First-principles data

formula, space group, system, functional, theoretical smallest direct gap [eV], lab value
CdBaF₄, #63, -, LDA, 3.487, -
ZnGaScO₄, #160, +1.5% biaxial strain in the (0001) plane, MS-PBEl, 2.636, -
zinc-blende BP, F-43m, -1% uniaxial strain along [110], LDA (VWN), 3.229, "BP (F-43m): smallest direct gap 4.25 eV (film, photo- and electroreflectance)"
K₂GeClBr₃, #71, on the lattice of Rb2GeClBr3, r2SCAN, 1.403, -